How well do first-principles methods describe Ca2SiO4 (P21/c)?

### Volume
| source | value | notes |
|---|---|---|
| MACE-MPA-0+D3(BJ) (machine-learned potential) | 13.61 Å³/atom | calculated |
| MACE-MPA-0 (machine-learned potential) | 13.99 Å³/atom | calculated |
| PBE+D3(BJ) | 13.56 Å³/atom | calculated |
| r2SCAN | 13.46 Å³/atom | calculated |
| rigid-ion Morse (force field) | 13.75 Å³/atom | calculated |
| PBEsol | 13.32 Å³/atom | calculated |
| measured | 12.32 Å³/atom | diffraction |
| measured | 12.32 Å³/atom | diffraction |
| measured | 12.33 Å³/atom | diffraction |
| measured | 12.37 Å³/atom | diffraction |

### Formation energy
| source | value | notes |
|---|---|---|
| r2SCAN | -3.32 eV/atom | calculated |
| PBEsol | -3.139 eV/atom | calculated |
| PBE+D3(BJ) | -3.132 eV/atom | calculated |
| MACE-MPA-0 (machine-learned potential) | -3.222 eV/atom | calculated |
| measured | -2310 kJ/mol, or -3.4203 eV/atom | formation enthalpy, β, 298 K |
| measured | -2255 kJ/mol, or -3.339 eV/atom | formation enthalpy, β (larnite), 298.15 K |

### Bulk modulus
| source | value | notes |
|---|---|---|
| MACE-MPA-0 (machine-learned potential) | 86.08 GPa | calculated |
| PBEsol | 93.44 GPa | calculated |
| rigid-ion Morse (force field) | 79.5 GPa | calculated |
| r2SCAN | 96.5 GPa | calculated |
| measured | 103 GPa | powder |

### Density
| source | value | notes |
|---|---|---|
| PBEsol | 3.052 g/cm³ | calculated |
| r2SCAN | 3.04 g/cm³ | calculated |
| measured | 3.338 g/cm³ | larnite, β, 298 K, X-ray diffraction |
| measured | 3.326 g/cm³ | β (larnite), single crystal, single-crystal diffraction |
| measured | 3.28 g/cm³ | larnite (β), measured specific gravity |
| measured | 3.27 g/cm³ | form I, monoclinic |